{"compound": "trigonal hafnium molybdenum nitride (HfMoN₂)", "space_group": "#164", "method": "DFT-PBE", "volume [Å³/atom]": 11.0}
{"compound": "monoclinic BiSbS₃", "space_group": "#5", "system": "ε_biax = +3% in the (001) plane", "method": "DFT-PBEsol", "hole mass (harmonic mean over directions) [m_e]": 0.726, "energy relative to the unstrained cell [meV/atom]": 4.577, "mean in-plane stress, positive in tension [GPa]": 0.938}
{"compound": "Sn4S5Se3", "system": "sheet, +1.2% biaxial strain in its plane", "method": "DFT-PBEsol", "remark": "doubtful", "ionization potential [eV]": 6.22}
{"compound": "tetragonal intermetallic LiSc₂Ga₂", "space_group": "#127", "method": "DFT-r2SCAN", "volume [Å³/atom]": 19.2}
{"compound": "L11 PtCo", "space_group": "#166", "method": "revTPSS", "remark": "not the ground state", "density of states within about 0.4 eV of the Fermi level [states/eV per atom]": 1.339, "largest spin moment on one atom [μB]": 1.809, "expt.": "PtCo (CuAuI type, P4/mmm): ordered moment 1.6 μB (for Co, ordered)"}
{"compound": "AuGaSeTe", "space_group": "P3m1", "system": "at 2 GPa", "method": "DFT-PBEsol", "volume [Å³/atom]": 26.9}
{"compound": "orthorhombic niobium tungsten oxide (NbWO₄)", "space_group": "#65", "method": "DFT (LDA)", "density of states within about 0.2 eV of the Fermi level [states/eV per atom]": 0.487}
{"compound": "rhombohedral TiMo₂Si₂C₅", "space_group": "#160", "method": "SevenNet-0 (machine-learned potential)", "bulk modulus [GPa]": 220}
{"compound": "CoVO4", "space_group": "Cmmm", "system": "+1% biaxial strain in the (010) plane", "method": "DFT-PBEsol", "calculated band gap [eV]": 0.00}
{"compound": "bcc Fe", "method": "DFT-PBE", "density of states within about 0.2 eV of the Fermi level [states/eV per atom]": 0.988, "mean Fermi velocity [10⁵ m/s]": 3.820, "spin polarisation near the Fermi level [%]": 44.99, "largest spin moment on one atom [μB]": 2.284, "shear modulus (Hill average) [GPa]": 77.83, "Young's modulus (Hill average) [GPa]": 204.5, "expt.": "ordered moment 2.2 μB (for Fe, polarized neutron diffraction), shear modulus 81.6 GPa (bcc), Young's modulus 205 GPa (polycrystal, mean of compiled measurements)"}
{"compound": "Ru3Co2Cu", "space_group": "Pm", "system": "-2% uniaxial strain along [010]", "method": "DFT-PBE", "magnetic moment [μB/atom]": 0.44}
{"compound": "cubic intermetallic ZnTiRh₂", "space_group": "#225", "method": "DFT-r2SCAN", "formation energy [eV/atom]": -0.86}
{"compound": "tetragonal LaCoPS", "space_group": "#129", "method": "DFT-PBEsol", "magnetic moment [μB/atom]": 0.09}
{"compound": "SnO2", "space_group": "P3221", "method": "DFT-r2SCAN", "calculated smallest direct gap [eV]": 2.406, "expt.": "SnO2 (rutile, P42/mnm): band gap 3.8 eV (powder, UV-vis-NIR diffuse reflectance)"}
{"compound": "monoclinic NbW₃S₇Se", "space_group": "#6", "method": "PBE+D3(BJ)", "volume [Å³/atom]": 17.9}
{"compound": "Al2SeS", "space_group": "P-6m2", "system": "+1.5% biaxial strain in the (0001) plane", "method": "DFT (LDA)", "calculated smallest direct gap [eV]": 1.948}
{"compound": "Sn3SSe5", "space_group": "P3m1", "method": "rev-vdW-DF2", "hole mass (harmonic mean over directions) [m_e]": 0.664}
{"compound": "hexagonal Co₂PBr", "space_group": "#187", "method": "DFT-PBE", "mean Fermi velocity [10⁵ m/s]": 2.070}
{"compound": "tetragonal barium aluminum tantalum oxide (Ba₂AlTaO₆)", "space_group": "#123", "system": "+5.4% shear deformation between [100] and [001]", "method": "TPSS", "remark": "doubtful", "hole mass (harmonic mean over directions) [m_e]": 1.494}
{"compound": "hexagonal scandium cobalt phosphide (ScCo₃P₂)", "space_group": "#191", "method": "DFT-PBE", "lattice constant a [Å]": 5.011, "lattice constant c [Å]": 3.428, "density [g/cm³]": 6.319, "mean distance to the nearest neighbour [Å]": 2.351, "shortest distance from Sc to its first shell of neighbours [Å]": 2.893, "longest distance from Sc to its first shell of neighbours [Å]": 3.428}
{"compound": "rhombohedral ordered YSc₀.₅In₀.₅N₂", "space_group": "#160", "system": "ε_biax = -4.5% in the (0001) plane", "method": "DFT-PBE", "hole mass (harmonic mean over directions) [m_e]": 0.429, "energy relative to the unstrained cell [meV/atom]": 71.42, "mean in-plane stress, positive in tension [GPa]": -20.03}
{"compound": "trigonal ordered In₀.₂₅Ga₀.₇₅Se₀.₆₂₅S₀.₃₇₅", "space_group": "#156", "method": "SevenNet-0+D3(BJ) (machine-learned potential)", "shear modulus (Hill average) [GPa]": 14.64, "Young's modulus (Hill average) [GPa]": 37.90, "elastic constant C11 [GPa]": 77.93, "elastic constant C12 [GPa]": 29.79, "elastic constant C13 [GPa]": 10.73, "elastic constant C33 [GPa]": 40.41}
{"compound": "monoclinic ordered In₀.₇₅Ga₀.₂₅Se", "space_group": "#6", "system": "-1.2% uniaxial deformation along [100]", "method": "PBE+D3(BJ)", "lattice constant a [Å]": 6.800, "lattice constant b [Å]": 3.977, "lattice constant c [Å]": 16.52, "density [g/cm³]": 5.427, "mean distance to the nearest neighbour [Å]": 2.584, "shortest distance from Se to its first shell of neighbours [Å]": 2.478}
{"compound": "orthorhombic CoZnSiO₄", "space_group": "#74", "method": "DFT-PBEsol", "hole mass (harmonic mean over directions) [m_e]": 3.435, "largest spin moment on one atom [μB]": 2.487}